When PtSnS (Pmn21) is calculated with PBE, the V/N is 20.6 Å³/atom.
We ran r²SCAN0 on B1 KF and found that its V/N is 18.6 Å³/atom. Experimentally, it has a volume of 19.11 Å³/atom (diffraction).